Computed values

Within r²SCAN+SOC, the indium gallium aluminum antimonide InGa2Al3Sb6 [P3m1] is found to have a ΔE_f of -0.2 eV/atom. the copper oxide CuO [P42/mmc] was studied in PBEsol, where its elastic stiffness c13 equals 148.9 GPa, its elastic stiffness c33 equals 377.7 GPa, its elastic stiffness c44 equals 8.42 GPa and its Hill-averaged Poisson ratio equals 0.436. Experiment gives CuO (C2/c) a Poisson's ratio of 0.31 (polycrystal, measured elastic data extrapolated to full density). Within r²SCAN, the chromium selenide CrSe2 [Pa-3] is found to have a ΔE_f of -0.6 eV/atom. Within MACE-MPA-0 (machine-learned potential), the lutetium aluminum tin oxide Lu2AlSn3O6 [C2/m] (on the lattice of Lu2ScSn3O6) (remark: without LO-TO splitting) is found to have a highest-frequency Γ mode without LO–TO splitting of 460 1/cm. Within r²SCAN, KMg4Bi3 [R-3m] is found to have a V/N of 32 Å3/atom. Al7P2As3Sb2 [R3m] was studied in r²SCAN, where its ΔE_f equals -0.5 eV/atom. Cs2MgI2Cl2 [I4/mmm] was studied in HSE06, where its calculated E_gap equals 4.5 eV. Ca2ZnWO6 [I4/m] was studied in HISS+SOC, where its calculated E_gap equals 5.4 eV. Within MACE-MPA-0 (machine-learned potential), ordered Sr0.5Ca0.5In2O4 [F-43m] is found to have a K_0 of 112 GPa. Within PBEsol, the zirconium vanadium gallium nitride Zr2VGaN [Cmc21] is found to have a v_L (polycrystal) of 6.365 km/s, a transverse acoustic velocity v_T in polycrystalline form of 3.647 km/s and a θ_D from elastic constants of 489.5 K. the hafnium tin platinum selenide HfSnPtSe6 [Cm] was studied in DD-RSH-CAM, where its calculated E_gap equals 1.3 eV. Within r²SCAN, chalcopyrite ZnGeN2 (-1% biaxial strain in the (001) plane) is found to have a calculated lowest direct band-gap energy E_dir of 2.099 eV. Experimentally, unstrained ZnGeN2 (Pna21) has a band gap of 3.2 eV. Within QSGW, Na3TeF [Pm-3m] (at 6 GPa) is found to have a calculated lowest direct band-gap energy E_dir of 5.779 eV. Within HSE06, Ca4Bi6O13 [Amm2] (at 10 GPa) (remark: without LO-TO splitting) is found to have a highest-frequency Γ mode without LO–TO splitting of 731 1/cm. Within HSE06, the silver indium telluride AgInTe2 [I-42d] (-2.4% biaxial strain in the (100) plane) is found to have a calculated E_gap of 1.0 eV. Measurements on unstrained AgInTe2 (chalcopyrite, I-42d) find a band gap of 0.96 eV. Within r²SCAN+SOC, the sodium erbium oxide NaErO2 [I41/amd] is found to have a largest single-site spin moment (m_max) of 2.855 Bohr magnetons and a largest magnitude of the atomic orbital moment μ_L of 1.007 Bohr magnetons. Within r²SCAN, CaVB4 [P6/mmm] is found to have a ΔE_f of -0.5 eV/atom. Within PET-OMat-S (machine-learned potential), the rubidium magnesium thorium selenide Rb2MgThSe4 [P2/m] is found to have a shear modulus (VRH average) of 17.17 GPa, a VRH Young's modulus of 43.88 GPa, a Hill-averaged Poisson ratio of 0.278, a v_L (polycrystal) of 3.366 km/s, a transverse acoustic velocity v_T in polycrystalline form of 1.866 km/s and a θ_D from elastic constants of 196.4 K. Within PBEsol+D3(BJ), NaSbSe2 [R-3m] (+0.75% biaxial strain in the (11-20) plane) is found to have a V/N of 25 Å3/atom. rock-salt InP [Fm-3m] (-2.25% uniaxial strain along [111], other dimensions held) was studied in GFN1-xTB (tight binding), where its lowest optical phonon frequency at Γ (imaginary shown as negative) equals 247.8 1/cm. NaGaGeO4 [I-4] was studied in MS0, where its conduction-band effective mass equals 0.41 m0. Within HSE06, ordered Sr0.5Ca0.5O [I41/amd] (-3% uniaxial strain along [110]) is found to have a calculated lowest direct band-gap energy E_dir of 4.979 eV. Within SevenNet-l3i5 (machine-learned potential), AgBS2 [I-42d] is found to have a V/N of 16 Å3/atom. Within r²SCAN, Hf4SiP [I422] is found to have a resistivity ρ at 300 K of 19 μΩ cm.